{"formula": "RbFeMo2O8", "sg": "P-3m1", "xc": "r²SCAN+D3", "remark": "D3 may have made this false; without LO-TO splitting", "highest Γ-point phonon frequency [cm⁻¹]": 972}
{"formula": "zircon-type scandium phosphate", "sg": "I4_1/amd", "xc": "BEEF-vdW", "remark": "without LO-TO splitting", "highest Γ-point phonon frequency [cm⁻¹]": 1029}
{"formula": "trigonal cesium hexafluorohafnate", "sg": "P-3m1", "xc": "revPBE+D3", "remark": "without LO-TO splitting", "highest Γ-point phonon frequency [cm⁻¹]": 552}
{"formula": "cubic silicon pyrophosphate", "sg": "Pa-3", "xc": "revPBE", "remark": "without LO-TO splitting", "highest Γ-point phonon frequency [cm⁻¹]": 1291, "lab value": "highest zone-centre phonon = 1234 cm⁻¹ (cubic, polycrystal, Ag mode, Raman spectroscopy)"}
{"formula": "Ta3N5", "sg": "Cmcm", "xc": "PET-MAD, harmonic, on a structure that the potential relaxed and DFT didn't", "remark": "without LO-TO splitting", "highest Γ-point phonon frequency [cm⁻¹]": 859, "lab value": "Ta3N5 (orthorhombic Ta3N5, Cmcm): highest zone-centre phonon = 910 cm⁻¹ (film, 300 K, Raman spectroscopy)"}
{"formula": "zinc-blende ZnSe", "sg": "F-43m", "xc": "PBE+D3", "remark": "without LO-TO splitting", "highest Γ-point phonon frequency [cm⁻¹]": 208, "lab value": "highest zone-centre phonon = 205 cm⁻¹ (zinc blende, powder, 300 K, Raman scattering)"}
{"formula": "orthorhombic potassium triniobate", "sg": "Cmcm", "xc": "r²SCAN+rVV10", "remark": "without LO-TO splitting", "highest Γ-point phonon frequency [cm⁻¹]": 997}
{"formula": "trigonal rubidium hexafluorozirconate", "sg": "P-3m1", "xc": "GGA-PBE", "remark": "without LO-TO splitting", "highest Γ-point phonon frequency [cm⁻¹]": 552}
{"formula": "KEuGeS4", "sg": "P21", "xc": "PBEsol, harmonic, on the crystal relaxed again in that", "remark": "without LO-TO splitting", "highest Γ-point phonon frequency [cm⁻¹]": 401}
{"formula": "rock-salt potassium chloride", "xc": "r²SCAN-L", "remark": "without LO-TO splitting", "highest Γ-point phonon frequency [cm⁻¹]": 149, "lab value": "highest zone-centre phonon = 145.4 cm⁻¹"}
{"formula": "α-potassium bifluoride", "sg": "I4/mcm", "xc": "optB86b-vdW", "remark": "without LO-TO splitting", "highest Γ-point phonon frequency [cm⁻¹]": 1472, "lab value": "highest zone-centre phonon = 1450 cm⁻¹ (infrared absorption between 90 and 293 K)"}
{"formula": "wurtzite InN", "sg": "P63mc", "xc": "revPBE", "remark": "without LO-TO splitting", "highest Γ-point phonon frequency [cm⁻¹]": 529, "lab value": "InN (F-43m): highest zone-centre phonon = 457 cm⁻¹ (film, Raman scattering)"}
{"formula": "monoclinic gallium telluride", "xc": "revTPSS", "remark": "without LO-TO splitting", "highest Γ-point phonon frequency [cm⁻¹]": 280, "lab value": "highest zone-centre phonon = 284 cm⁻¹ (Raman scattering)"}
{"formula": "wurtzite BeO", "sg": "P63mc", "xc": "r²SCAN", "remark": "without LO-TO splitting", "highest Γ-point phonon frequency [cm⁻¹]": 897, "lab value": "highest zone-centre phonon = 1097 cm⁻¹ (bromellite, Raman)"}
{"formula": "spinel LiO4Ti2", "xc": "PBE+D3", "remark": "without LO-TO splitting", "highest Γ-point phonon frequency [cm⁻¹]": 629, "lab value": "LiO4Ti2 (Fd-3m): highest zone-centre phonon = 625 cm⁻¹ (at 294 K, by Raman scattering, on a single-crystalline film)"}
{"formula": "B1 strontium sulfide", "xc": "BLYP", "remark": "without LO-TO splitting", "highest Γ-point phonon frequency [cm⁻¹]": 161, "lab value": "zone-centre TO phonon = 194 cm⁻¹ (NaCl type)"}
{"formula": "strontiofluorite (strontium fluoride)", "xc": "B3LYP", "remark": "without LO-TO splitting", "highest Γ-point phonon frequency [cm⁻¹]": 277, "lab value": "highest zone-centre phonon = 383 cm⁻¹ (fluorite, 300 K)"}
{"formula": "cubic ZrO2", "sg": "Fm-3m", "xc": "r²SCAN+D4", "remark": "without LO-TO splitting", "highest Γ-point phonon frequency [cm⁻¹]": 579, "lab value": "ZrO2 (monoclinic, P21/c): highest zone-centre phonon = 753 cm⁻¹ (powder, Raman spectroscopy)"}
{"formula": "ZrSiS", "sg": "P4/nmm", "xc": "vdW-DF3-opt2", "remark": "without LO-TO splitting", "highest Γ-point phonon frequency [cm⁻¹]": 344, "lab value": "highest zone-centre phonon = 347 cm⁻¹ (tetragonal PbFCl-type, single crystal, 300 K, Raman spectroscopy)"}
{"formula": "cubic tin telluride", "xc": "r²SCAN+rVV10", "remark": "negative for an imaginary frequency, so the structure is unstable in this method; without LO-TO splitting", "highest Γ-point phonon frequency [cm⁻¹]": -32, "lab value": "zone-centre TO phonon = 3.2 meV (rock salt, 4 K)"}
{"formula": "1T-titanium diselenide", "xc": "AM05", "remark": "without LO-TO splitting", "highest Γ-point phonon frequency [cm⁻¹]": 297}
{"formula": "K2CrO4", "sg": "Pnma", "xc": "HSE", "remark": "without LO-TO splitting", "highest Γ-point phonon frequency [cm⁻¹]": 992}
{"formula": "orthorhombic palladium diselenide", "sg": "Pbca", "xc": "PET-OMAD, harmonic, on a structure that the potential relaxed and DFT didn't", "remark": "without LO-TO splitting", "highest Γ-point phonon frequency [cm⁻¹]": 191, "lab value": "highest zone-centre phonon = 271.5 cm⁻¹ (orthorhombic puckered pentagonal layered, 300 K, Raman)"}
{"formula": "pyrochlore lanthanum hafnate", "xc": "revPBE+D3", "remark": "without LO-TO splitting", "highest Γ-point phonon frequency [cm⁻¹]": 744, "lab value": "highest zone-centre phonon = 755 cm⁻¹ (pyrochlore, powder, highest Raman-active mode, F2g, Raman spectroscopy)"}
{"formula": "double perovskite cesium sodium iron chloride", "xc": "AM05", "remark": "without LO-TO splitting", "highest Γ-point phonon frequency [cm⁻¹]": 274, "lab value": "highest zone-centre phonon = 299.7 cm⁻¹ (single crystal, 110 K, polarised Raman scattering)"}
{"formula": "zinc-blende HgSe", "sg": "F-43m", "xc": "optB86b-vdW", "remark": "without LO-TO splitting", "highest Γ-point phonon frequency [cm⁻¹]": 118, "lab value": "highest zone-centre phonon = 133 cm⁻¹ (90 K, Raman scattering)"}
{"formula": "3C-aluminum nitride", "xc": "HSEsol", "remark": "without LO-TO splitting", "highest Γ-point phonon frequency [cm⁻¹]": 673, "lab value": "AlN (F-43m): highest zone-centre phonon = 646 cm⁻¹ (film, infrared spectroscopic ellipsometry)"}
{"formula": "hexagonal strontium hexaferrite", "sg": "P6_3/mmc", "xc": "GGA-PBEsol", "remark": "without LO-TO splitting", "highest Γ-point phonon frequency [cm⁻¹]": 694, "lab value": "SrFe12O19 (hexagonal M-type hexaferrite, P63/mmc): highest zone-centre phonon = 734 cm⁻¹ (film, 300 K, Raman)"}
{"formula": "3C-SiC", "sg": "F-43m", "xc": "B3LYP", "remark": "without LO-TO splitting", "highest Γ-point phonon frequency [cm⁻¹]": 793, "lab value": "highest zone-centre phonon = 797.5 cm⁻¹ (3C (zinc blende), 292 K, FTIR reflectance)"}
{"formula": "bismuthinite (Bi2S3)", "sg": "Pnma", "xc": "LAK", "remark": "without LO-TO splitting", "highest Γ-point phonon frequency [cm⁻¹]": 306}
{"formula": "NdVO4", "sg": "I41/amd", "xc": "optB88-vdW", "remark": "without LO-TO splitting", "highest Γ-point phonon frequency [cm⁻¹]": 872, "lab value": "highest zone-centre phonon = 871 cm⁻¹ (zircon, single crystal, 298 K, A1g, highest Raman-active mode)"}
{"formula": "cubic mercury chromium sulfide", "sg": "Fd-3m", "xc": "SCAN", "remark": "without LO-TO splitting", "highest Γ-point phonon frequency [cm⁻¹]": 385}